Calculated properties

[HSE06@PBE] Zn2SSe in P3m1, (0001) in-plane biaxial strain of -1%: calculated E_g (direct) = 2.567 eV
[HSE06@PBE] GaAl2N3 in Cm, ordering with Cm symmetry, 39% of pairs unlike: calculated E_g (direct) = 4.615 eV [measured: GaAl2N3 (alloy, P63mc): band gap 4.87 eV (film, optical transmittance and reflectance)]
[r2SCAN] LaTaO4 in P-4m2: calculated E_g (direct) = 2.933 eV
[HSE03] MgSiAs2 in Pna21: calculated E_g (direct) = 2.121 eV [measured: MgSiAs2 (I-42d): optical gap 1.83 eV (at an unstated temperature)]
[PBE] marcasite-type RuAs2: calculated E_g (direct) = 0.766 eV
[HSE06@PBE] Pb2AlNbO6 in Pmm2, +0.75% biaxial strain in the (001) plane: calculated E_g (direct) = 2.582 eV
[r2SCAN] Cd4SSe2Te in P3m1, (0001) in-plane biaxial strain of -1%: calculated E_g (direct) = 0.429 eV
[PBEsol] Al2TeSe, nanosheet: calculated E_g (direct) = 1.860 eV